DFT results

Task: estimate the r²SCAN+rVV10 result for caesium antimony bromide (P$\bar{3}$m1).
Answer: enthalpy of formation -1.35 eV atom⁻¹

Task: estimate the r²SCANh result for half-Heusler hafnium nickel stannide (F$\bar{4}$3m).
Answer: atomic volume 18.6 Å^3/atom
Measurements on it find a volume of 18.76 Å³/atom (diffraction).

Q: What does r²SCANh, Reuss's bound, as under hydrostatic pressure give for ferrosilite (iron(II) metasilicate) (Pbca)?
A: The incompressibility is 89 GPa.
In experiments on it, the bulk modulus is 100 GPa (orthoferrosilite).

Q: What does PBE+D3 give for CeCo3B2 (P6/mmm, hexagonal)?
A: The atomic volume is 10.7 Å^3/atom.
Measurements on it find a volume of 11.23 Å³/atom (diffraction).